Calculated properties

| compound | space group | case | expt. | theory | remark | result |
|---|---|---|---|---|---|---|
| monoclinic C4H9B5La2O15 | No. 9 | - | - | DFT-HSE06 | - | computed electronic band gap 6.57 eV |
| D022 TiAl3 | I4/mmm | - | shear modulus = 93 GPa (tI8, polycrystal, average of single-crystal constants), Young's modulus = 217 GPa, Poisson's ratio = 0.196 (ultrasonic pulse echo), density = 3.4 g/cm³, bulk modulus = 105.6 GPa (tI8, polycrystal, average of single-crystal constants) | DFT-r2SCAN | - | elastic shear modulus 97.5 GPa; modulus of elasticity in tension 228 GPa; Poisson's ratio ν 0.17; density ρ 3.42 g/cm3; inverse volume compressibility 116 GPa; elastic anisotropy (universal index) 0.44 |
| orthorhombic RbPdNp2S4 | No. 63 | - | - | DFT-r2SCAN | - | minimum Pd–S interatomic distance 2.42 Å; minimum Np–S interatomic distance 2.71 Å; minimum Rb–S interatomic distance 3.22 Å |
| PbInNpBr6 | P-31c | - | - | r2SCAN+rVV10 | - | mean atomic volume 37.7 Å³/atom |
| hexagonal BaIr3Zn2 | No. 191 | - | - | DFT-r2SCAN | metallic, and in good metals electrons carry most of the heat | bulk-to-shear modulus ratio 3.65; P-wave velocity V_P 3.98 km/s; S-wave velocity V_S 1.78 km/s; average sound velocity 2.01 km/s; Debye temp. 228 K; κ_ph,min 0.61 W/(m K) |
| Au8Zn2Si | Immm | - | - | DFT-r2SCAN | - | free-carrier plasma frequency 6.62 eV; root-mean-square Fermi velocity 10.1 ×10⁵ m/s; ρλ 11.9 ×10⁻¹⁶ Ω m²; smallest principal plasma frequency 5.88 eV; plasma frequency along the direction where it is highest 7.19 eV; resistivity–mean free path product along the best axis 10.1 ×10⁻¹⁶ Ω m² |
| trigonal Mg6Rh2Pd | No. 164 | - | - | DFT-r2SCAN | - | K_0 82 GPa |
| Pd6CuAg | P4/mmm | - | - | DFT-r2SCAN | metallic, and in good metals electrons carry most of the heat | bulk-to-shear modulus ratio 3.38; P-wave velocity V_P 4.52 km/s; S-wave velocity V_S 2.08 km/s; average sound velocity 2.35 km/s; Debye temp. 285 K; κ_ph,min 0.80 W/(m K) |
| orthorhombic Y2Au4Ga5 | No. 69 | - | - | DFT-r2SCAN | - | 4d orbital population per Y atom (occupied states) 2.1; E_F-referenced center of mass of the occupied Y 4d partial DOS -2.90 eV; 5d orbital population per Au atom (occupied states) 9.6; E_F-referenced center of mass of the occupied Au 5d partial DOS -5.46 eV; 4s orbital population per Ga atom (occupied states) 1.1; E_F-referenced center of mass of the occupied Ga 4s partial DOS -7.16 eV |
| monoclinic ordered Mg0.5Zn0.5Br2 | No. 12 | - | - | r2SCAN+rVV10 | - | E_hull 25 meV per atom; cohesive energy of the solid 2.91 eV per atom; density ρ 4.41 g/cm3 |
| orthorhombic Zr3Pt3ZnAl2 | No. 38 | - | - | DFT-r2SCAN | - | Al quadrupolar coupling magnitude 2.21 MHz; Al NQR frequency ν_NQR (highest line) 0.632 MHz |
| La2Cu7Zn2Al | P2/m | - | - | DFT-r2SCAN | - | unscreened Drude plasma energy 4.33 eV; lowest bare plasma energy over all polarisations 3.62 eV; lowest plasmon energy 12.44 eV; localized surface plasmon resonance quality factor −ε_1/ε_2 at 633 nm 1.1; solar absorptance at zero transmittance 32 %; T_lum (film thickness 10 nm) 40 % |
| triclinic P15H | No. 2 | - | - | r2SCAN+rVV10 shifted to the HSE06 gap | - | long-wavelength limit of the optical refractive index n_∞ 2.93; optical permittivity ε_opt 8.60; n at 589 nm 3.24; zero-frequency electronic birefringence Δn(0) 0.317; birefringence at 589 nm 0.427; photon energy at which the direct absorption coefficient reaches 1 μm⁻¹ 2.55 eV |
| Mg3IrPd2 | Cmmm | 193Ir Mössbauer spectrum | - | DFT-r2SCAN | - | Ir isomer shift relative to Ir metal -0.39 mm/s |
| tetragonal Cs2HgO2 | No. 139 | - | - | r2SCAN+rVV10 | - | elastic shear modulus 10.0 GPa; modulus of elasticity in tension 26.8 GPa; Poisson's ratio ν 0.34; density ρ 6.04 g/cm3; inverse volume compressibility 27.2 GPa; elastic anisotropy (universal index) 1.2 |
| hexagonal Ca3SbN | No. 194 | - | - | r2SCAN shifted to the HSE06 gap | - | n(E ⊥ c) at 589 nm 3.36; refractive index along the c axis at 589 nm 3.26 |
| monoclinic Rh2Pt8Zn | No. 12 | - | - | DFT-r2SCAN | - | smallest platinum–platinum separation d_min 2.71 Å; minimum Pt–Zn interatomic distance 2.72 Å; minimum Rh–Pt interatomic distance 2.72 Å |
| tetragonal HfPd2Zn3 | No. 99 | - | - | DFT-r2SCAN | - | ρλ along the worst axis 20.7 ×10⁻¹⁶ Ω m²; current spin polarization -14 % |
| dimorphite (tetraarsenic trisulfide) | - | - | - | r2SCAN+rVV10 | - | 4s orbital population per As atom (occupied states) 1.8; arsenic 4s band centre (filled states only, valence band top at zero) -9.85 eV; 4p orbital population per As atom (occupied states) 3.0; 3p orbital population per S atom (occupied states) 4.4; sulfur 3p band centre (filled states only, valence band top at zero) -2.86 eV |
| orthorhombic BaYAgTe3 | No. 63 | - | - | DFT-HSE06 | - | computed minimum direct band gap 1.68 eV; computed E_g^SOC 1.09 eV; computed lowest direct energy gap with spin–orbit effects 1.48 eV |
| orthorhombic C10H6Cl2O2 | No. 19 | - | - | r2SCAN+rVV10 | - | 2p orbital population per C atom (occupied states) 2.7; carbon 2p band centre (filled states only, valence band top at zero) -5.38 eV; 1s orbital population per H atom (occupied states) 0.6; hydrogen 1s band centre (filled states only, valence band top at zero) -6.61 eV; 2p orbital population per O atom (occupied states) 4.6; oxygen 2p band centre (filled states only, valence band top at zero) -5.83 eV |
| tetragonal RuPd12Pt3 | No. 123 | - | - | DFT-r2SCAN | - | 4d orbital population per Ru atom (occupied states) 7.0; E_F-referenced center of mass of the occupied Ru 4d partial DOS -2.91 eV; 4d orbital population per Pd atom (occupied states) 9.2; E_F-referenced center of mass of the occupied Pd 4d partial DOS -2.74 eV; 5d orbital population per Pt atom (occupied states) 9.0; E_F-referenced center of mass of the occupied Pt 5d partial DOS -2.89 eV |
| monoclinic CuNBr | No. 14 | - | - | DFT-HSE06 | - | computed electronic band gap 3.52 eV |
| Sr2Cu5Ge3 | Ibam | - | - | DFT-r2SCAN | - | reflectivity for light of wavelength 450 nm 45 %; reflectivity for light of wavelength 550 nm 57 %; reflectivity for light of wavelength 633 nm 62 %; reflectivity for light of wavelength 650 nm 62 % |